Calculated properties

rhombohedral In2Al3P2As3 [R3m, no. 160], neutral P antisite on the As site (PAs) (site 2 of 3), supercell of 30 atoms; HSE06@PBE; calculated max. energy gap near EF: 1.640 eV; calculated HOMO-LUMO gap: 1.640 eV
(11-20) rhombohedral AlGaO3 surface [R3c, no. 161], 9.8 Å thick film; LAK; ionization potential: 7.44 eV
(010) orthorhombic In2GaSb3 surface [Imm2, no. 44], 13.5 Å thick film; LDA; calculated bandgap: 0.22 eV
orthorhombic YScAlN3 [Pmmm, no. 47]; WC; reciprocal of the direction-averaged inverse hole effective mass: 0.410 m₀
monoclinic ZrTiGe2Si2 [C2, no. 5]; PET-MAD-S 1.6 (machine-learned potential) (remark: without LO-TO splitting); maximum zone-center phonon frequency (no LO-TO splitting): 369 1/cm
P2-sodium cobalt oxide, Mn-for-Co substitution (MnCo), on 1 of 8 sublattice sites; AM05 (remark: doubtful: it includes the strain energy of another functional's geometry); substitutional energy: -1.23 eV
hcp Cd [P63/mmc], (10-11) surface, 11.9 Å film; GGA-PBE (remark: doubtful: the cells may differ in a second way, such as a distortion that only some of them made, so their differences needn't come from the stated change); surface energy σ: 0.35 J/m² [measured: Cd (phase not stated): mean surface energy 0.67 J/m² (573 K)]
osbornite (titanium nitride), (110) face, 10.5 Å thick film; GGA-PBEsol (remark: doubtful: it includes the strain energy of another functional's geometry); surface energy σ: 2.97 J/m²
Hf2TaNbWC5 [Cm]; r2SCAN+rVV10 (remark: doubtful: it includes the strain energy of another functional's geometry); formation energy: -0.74 eV/atom
Mo3Te5Se, 2D sheet; SCAN (remark: doubtful: it includes the strain energy of another functional's geometry); mixing energy relative to isostructural MoTe2 and MoSe2 sheets: 6.614 meV/atom
wurtzite indium nitride; r²SCAN; unit-cell parameter a: 3.551 angstrom; cell parameter along the c axis: 5.728 angstrom; ρ: 6.839 g/cm^3; mean nearest-neighbor separation: 2.163 angstrom; minimum interatomic distance: 2.163 angstrom [measured: a = 3.53, c = 5.7 Å (wurtzite, powder X-ray diffraction), density 6.88 g/cm³]
monoclinic TlAlBr4 [C2/m, no. 12], 2D sheet, 1 monolayer; PBE0@PBE; calculated bandgap: 4.20 eV
trigonal WMoN2 [P3m1, no. 156], neutral N-site vacancy (VN) (site 4 of 4), biaxially strained by -2% in the (0001) plane, supercell of 32 atoms, pure-element chemical potentials; PW91 (remark: doubtful: it includes the strain energy of another functional's geometry); E_form: 0.96 eV
vanadium dioxide(R), (100) face, 11.3 Å thick film; CHGNet 0.3.0 (machine-learned potential); surface energy σ: 0.48 J/m²
monoclinic Cd6Te2S3Se [Cm, no. 8]; vdW-DF; conduction-band effective mass: 0.07 m₀
orthorhombic indium(I) iodide (InI) [Cmcm, no. 63], (001) face, 4.7 Å thick film; HSE06@PBE; electron affinity: 3.15 eV
(001) monoclinic GeSiO4 surface [P21/c, no. 14], 9.4 Å thick film; GGA-PBEsol; surface energy σ: 1.81 J/m²
TiSSe [P3m1], Sb substituting for Se (site 2 of 3), 16.7% Sb; LDA (VWN); density of electronic states g(E) within roughly 0.4 eV on either side of the Fermi level: 0.350 states/eV per atom
SrCaH4 [Pmc21], (010) surface, 13.9 Å film; HSE06+D3(BJ); calculated lowest direct bandgap: 3.500 eV
(11-20) trigonal InAlSbAs surface [P3m1, no. 156], 6.6 Å thick film; GGA-PBE; electron affinity: 4.31 eV
AlCu [R-3m], (10-11) surface, 4.8 Å film; rev-vdW-DF2 (remark: doubtful); density of electronic states g(E) within roughly 0.2 eV on either side of the Fermi level: 0.480 states/eV per atom
InAl7N8 [P3m1], Cd substituting for Al (site 1 of 7), 3.57% Cd; GGA-PBE (remark: doubtful: the moment doesn't fit the electron count, so bands are partly filled on this k-mesh); calculated max. energy gap near EF: 1.608 eV; calculated HOMO-LUMO gap: 0.000 eV
(001) cubic ZnSb2 surface [Pa-3, no. 205], 13.1 Å thick film; LDA; calculated bandgap: 0.00 eV
trigonal HfSTe [P3m1, no. 156], 2D sheet, 1 monolayer; PET-OMAD-S (machine-learned potential) (remark: doubtful: it includes the strain energy of another functional's geometry); formation energy: -1.20 eV/atom
W3Ge2Si4 [C2/m]; PET-MAD-S 1.6 (machine-learned potential); formation energy: -0.14 eV/atom
Ti2PdZn [P4mm], Cu substituting for Zn, 1 in 8; GGA-PBE; density of electronic states g(E) within roughly 0.4 eV on either side of the Fermi level: 0.688 states/eV per atom
rutile germanium dioxide [P42/mnm, no. 136], Sb-for-Ge substitution (SbGe), on 1 of 8 sublattice sites; PBE+D3(BJ); calculated max. energy gap near EF: 0.817 eV; calculated HOMO-LUMO gap: 0.000 eV [measured: undoped GeO2 (rutile, P42/mnm): band gap 4.68 eV]
hexagonal Y2ScAlO6 [P-6m2, no. 187]; PET-OMat-S (machine-learned potential); mean atomic volume: 12.9 Å3/atom
(110) tetragonal BaSrO2 surface [P4/mmm, no. 123], 5.4 Å thick film; GGA-PBEsol; surface energy σ: 0.35 J/m²
cubic ScAuGe [F-43m, no. 216]; GGA-PBEsol; isotropic Poisson ratio (VRH): 0.319; aggregate compressional wave velocity VP: 4.380 km/s; shear sound speed (polycrystalline): 2.258 km/s; Debye temperature derived from elastic moduli: 278.2 K
tetragonal YVAl6 [I4mm, no. 107]; GGA-PBEsol; B0: 97 GPa
monoclinic Ba2SrTi3O9 [Pm, no. 6]; GGA-PBE; unit-cell parameter a: 4.062 angstrom; lattice constant b: 3.962 angstrom; cell parameter along the c axis: 12.19 angstrom; angle between the a and c axes of the conventional cell: 90.46 °